DFT results

r²SCAN gives substitutional Zr on the Sc site in Sc2Si3 (Fdd2) (1 in 12) a lattice parameter a of 9.021 Å, a cell parameter along the b axis of 13.71 Å, a cell parameter along the c axis of 5.333 Å, an average nearest-neighbor distance at the 9-coordinate dopant site of 2.857 Å and a volumetric strain based on volume per atom of -0.125 %. GGA-PBEsol gives Fe2Pt4Pd3 (C2/m) a lattice parameter a of 8.597 Å, a cell parameter along the b axis of 3.858 Å, a cell parameter along the c axis of 8.135 Å, a crystal density of 15.71 g/cm3, a mean nearest-neighbour distance of 2.689 Å and an angle β between the conventional lattice vectors a and c of 108.3 deg. r²SCAN predicts that substitutional P on the C site (site 3 of 8) in TaNbC2 (R3m) (12.5% P) has a lattice parameter a of 3.182 Å, a cell parameter along the c axis of 64.58 Å, an average nearest-neighbor distance at the 6-coordinate dopant site of 2.624 Å and a volumetric strain based on volume per atom of 5.518 %. In the lab, NaO2Cl (C2/c) shows b = 6.442 Å (diffraction, on the paper's own axes). HSE gives NaO2Cl (C2/c) a lattice parameter a of 6.562 Å, a cell parameter along the b axis of 6.569 Å and a cell parameter along the c axis of 6.472 Å. GGA-PBEsol predicts that Zr2MoB6 (P6/mmm) has a lattice parameter a of 5.368 Å and a cell parameter along the c axis of 3.445 Å. r²SCAN predicts that RuCo5Cu2 (P-6m2) has a lattice parameter a of 2.527 Å and a cell parameter along the c axis of 16.53 Å. GGA-PBEsol gives a (010) film of Ni5Si (about 11 Å thick) a lattice parameter a of 3.487 Å, a cell parameter along the b axis of 4.884 Å, a mean nearest-neighbour distance of 2.383 Å and a vertical distance between the top and bottom atoms of 9.579 Å. r²SCAN gives substitutional Sn on the As site in CuCoAs (P4/nmm) (1 in 8) a lattice parameter a of 3.722 Å, a cell parameter along the c axis of 5.729 Å, an average nearest-neighbor distance at the 9-coordinate dopant site of 2.592 Å and a volumetric strain based on volume per atom of 0.958 %. r²SCAN gives substitutional W on the Nb site (next to 8 Nb) in Nb3Rh (P4/mmm) (1 in 24) a lattice parameter a of 4.528 Å, a cell parameter along the c axis of 3.267 Å, an average nearest-neighbor distance at the 8-coordinate dopant site of 2.771 Å and a volumetric strain based on volume per atom of -0.295 %. r²SCAN gives substitutional Cd on the Zn site in ZnMn3O7 (R-3) (1 in 4) (remark: not the ground state) a lattice parameter a of 7.535 Å, a cell parameter along the c axis of 14.67 Å, an average nearest-neighbor distance at the 4-coordinate dopant site of 2.119 Å and a volumetric strain based on volume per atom of 2.813 %. r²SCAN+D3(BJ) predicts that AgCN4H4 (P-1) has a lattice parameter a of 5.631 Å, a cell parameter along the b axis of 5.957 Å and a cell parameter along the c axis of 6.342 Å. In experiments on GaN (P63mc), a = 3.188, c = 5.183 Å (wurtzite) and the density is 6.1 g/cm³ (wurtzite, 300 K). r²SCAN predicts that hexagonal gallium nitride has a lattice parameter a of 3.189 Å, a cell parameter along the c axis of 5.195 Å, a crystal density of 6.078 g/cm3, a mean nearest-neighbour distance of 1.950 Å and a mean interatomic distance between nitrogen and its 4 nearest neighbouring atoms of 1.951 Å. r²SCAN predicts that substitutional Al on the Zn site in In2MnZnF6 (Fm-3m) (1 in 4) has a lattice parameter a of 8.339 Å, an average nearest-neighbor distance at the 6-coordinate dopant site of 1.839 Å and a volumetric strain based on volume per atom of -0.253 %. r²SCAN predicts that CrCuAl (P4/nmm) has a lattice parameter a of 2.942 Å, a cell parameter along the c axis of 8.515 Å, a crystal density of 6.421 g/cm3, a mean nearest-neighbour distance of 2.464 Å and a shortest nearest-neighbor distance of 2.376 Å. r²SCAN predicts that substitutional Pb on the Ti site (3-fold site) in epsilon-titanium monoxide (1 in 18) has a lattice parameter a of 5.062 Å, a cell parameter along the c axis of 2.847 Å, an average nearest-neighbor distance at the 3-coordinate dopant site of 2.303 Å and a volumetric strain based on volume per atom of 2.672 %. GGA-PBEsol predicts that CrAl3 (P63/mmc) has a lattice parameter a of 5.413 Å, a cell parameter along the c axis of 4.537 Å, a crystal density of 3.835 g/cm3, a mean nearest-neighbour distance of 2.673 Å and a shortest nearest-neighbor distance of 2.662 Å.